DFT results

PBEsol predicts that Al3PAs2 (P63mc) has a computed smallest direct gap of 1.784 eV.

PBE predicts that SnSi3C4 (P-43m) (-0.5% biaxial strain in the (111) plane) has a volume of 11.7 Å³/atom.

WC predicts that ordered In$_{0.5}$Al$_{0.5}$N (R3m) (at 6 GPa) has a volume of 12.6 Å³/atom.

PBE predicts that TiSiO$_4$ (F$\bar{4}$3m) (remark: doubtful) has a hole mass (harmonic mean over directions) of 1.669 m_e.

LDA predicts that MnCd$_2$SeTe$_2$ (Imm2) (-3% biaxial strain in the (001) plane, other dimensions held) (remark: doubtful: the gap is so narrow that the bands may be inverted) has an electron effective mass of 0.20 m_e.

PBEsol predicts that AlGa$_3$In$_2$As$_6$ (P1) (-1.2% biaxial strain in the (001) plane) (remark: doubtful: it relaxed to a cell whose proportions differ from the given one's by over 8%) has a volume of 24.0 Å³/atom.

PBE gives GeSi2N4 (Cc) (-1% biaxial strain in the (001) plane) an electron effective mass of 0.48 m_e.

PBE predicts that Cu3Al (P4/mmm) (remark: without LO-TO splitting) has a highest zone-center phonon of 283 cm-1.

LDA predicts that CoRh (Pm$\bar{3}$m) (remark: not the ground state; without LO-TO splitting) has a highest zone-center phonon of 232 cm-1.

PBE gives SnRu$_2$CaO$_6$ (R32) a volume of 11.8 Å³/atom.

PBEsol gives ZnSrBaAs$_2$ (P3m1) a formation energy of -0.80 eV/atom.

AM05 predicts that InMg (P4/mmm) (-2% biaxial strain in the (110) plane) has a volume of 22.2 Å³/atom. When unstrained InMg (P4/mmm) is measured, the volume is 23.03 Å³/atom (diffraction).

r²SCAN gives wurtzite AlP (P63mc) (+2% uniaxial strain along [1-100]) a lowest optical phonon at the zone centre (negative if imaginary) of 111.2 cm⁻¹, a mean electronic relative permittivity of 7.391 and a long-wavelength refractive index (mean over directions) of 2.719. In experiments on unstrained AlP (F-43m), the electronic permittivity is 7.5 (300 K). In experiments on unstrained AlP (zincblende, F-43m), the refractive index is 3 (at 500 nm).

rev-vdW-DF2 gives Pb2Bi2Se5 (P-3m1) (-1% biaxial strain in the (0001) plane) an energy relative to the unstrained cell of 1.592 meV/atom and a mean in-plane stress, positive in tension of -0.777 GPa.

vdW-DF-cx predicts that B2 AlNi (Pm$\bar{3}$m) has a density of states within about 0.2 eV of the Fermi level of 0.410 states/eV per atom.

HSE06@PBE gives Sn$_2$HfSiO$_8$ (Cmmm) a computed smallest direct gap of 4.072 eV.